Simulation summary

Compound	Space group	Case	Functional	Remark	Ionisation energy [eV]	experimental value
CdBiS2Cl	Pnma	(001) surface, 18.8 Å film	DFT (PBEsol)	-	5.05	-
CdCl2-type CoCl2	-	atomically thin sheet, 3 layers	WC	-	6.19	-
wurtzite MgS(10-10)	P63mc, No. 186	7.0 Å film	LAK	-	6.64	-
α-PbO2-type TiO2(010)	-	5.5 Å film	DFT (PBEsol)	-	7.40	TiO2 (phase not stated): ionisation energy 7.3 eV
tetragonal ordered Sc0.5In0.5N(001)	I41/amd, No. 141	6.8 Å film	DFT (PBEsol)	-	3.89	-
trigonal InBPSb(11-20)	P3m1, No. 156	5.8 Å film	PBE0@PBE	-	5.53	-
rhombohedral Sb2Se2Te	R-3m, No. 166	atomically thin sheet, 2 layers	HSEsol	-	5.41	-
hexagonal LaCl3(0001)	-	8.8 Å film	hybrid DFT (HSE06)	-	8.10	-
rutile HfO2(001)	-	8.0 Å film	DFT (r2SCAN)	-	5.45	-
monoclinic ordered Hf0.5Ti0.5O2(100)	C2/m, No. 12	15.4 Å film	DFT (PBEsol)	-	6.14	-
orthorhombic GeS	Pnma	sheet, 1 layer	rev-vdW-DF2	-	5.11	GeS (orthorhombic (GeS-type, Pnma)): ionisation energy 5.7 eV (photoemission)
monoclinic Mo2WS6	Cm, No. 8	atomically thin sheet, 2 layers	optB86b-vdW	doubtful	5.56	-
monoclinic Ge3Si3P4As2	Cm, No. 8	atomically thin sheet, 2 layers	PBE+D3(BJ)	doubtful	4.96	-
In5P3As2	I-4m2	(100) surface, 4.3 Å film	WC	-	5.12	-
rhombohedral SnTe	R-3m, No. 166	atomically thin sheet, 1 layer	DFT (r2SCAN)	-	4.60	-
Ga3Te2Se	-	atomically thin sheet	DFT (PBEsol)	doubtful	5.08	-